Crystal, Space group, Case, Method, Remark, "Calculated direct gap Eg,dir [eV]", observed
W2Mo2S7Se, "P3m1, #156", -1% (0001) biaxial strain, HSE06@PBE, -, 2.209, -
Mg4SSeTe2, "P-42m, #111", "(001)-plane biaxial strain: +1%, cell clamped out of plane", HSE06@PBE, -, 2.621, -
ordered Ga0.5Al0.5N, "P3m1, #156", +1.6% (0001) biaxial strain, DFT-PBEsol, -, 2.628, -
CdZnSe2, P63mc, -, DFT-HSE06, -, 1.420, "CdZnSe2 (alloy, F-43m): band gap = 2.1 eV (experimental value quoted from Adachi's 2009 compilation)"
cubic tungsten(VI) oxide, -, -0.5% (001) biaxial strain, DFT-PBEsol, -, 1.581, "unstrained WO3 (P21/c): smallest direct gap = 3.5 eV (direct optical gap, photoelectrochemical)"
NaCuSe, "P4/nmm, #129", "ε_[110] = -1.2%, uniaxial", DFT-PBEsol, doubtful: the gap is so narrow that the bands may be crossed or inverted, 0.021, -
Sc2InAlGaN5, "Cm, #8", -, r2SCAN+rVV10, -, 2.470, -
Ga2AlN3, "P63mc, #186", -, WC, -, 2.475, "Ga2AlN3 (alloy, P63mc): band gap = 4.09 eV (film, photoluminescence peak)"
ordered Cd0.25Zn0.75S, "Pm, #6", lattice fixed to that of CdZn3Se4, DFT-HSE06, -, 2.485, "Cd0.25Zn0.75S (alloy, P63mc): band gap = 3.2 eV (film, optical absorption)"
ScCu3Se3, "R-3, #148", pressurized to 10 GPa, HSEsol, -, 1.780, -
Pb3SnTi2O9, "P4/mmm, #123", -, PBE0, -, 3.698, -
SnGeBi4Te8, "C2/m, #12", -, RPBE, -, 0.441, -
ordered Zr0.5Ti0.5O2, "Cmmm, #65", +3% [100]/[010] shear strain, r2SCAN+rVV10, -, 2.653, "unstrained Zr0.5Ti0.5O2 (alloy, Pbcn): band gap = 3.65 eV (diffuse reflectance at room temperature)"
ilmenite-type zinc metasilicate, -, -, HSE06@PBE, -, 6.069, -
GaAl2P2Sb, P3m1, -, DFT (LDA), doubtful: the gap is so narrow that the bands may be crossed or inverted, 0.023, -
Cd5HgTe6, "P3m1, #156", -, HSE06+D3(BJ)-ATM, -, 1.167, -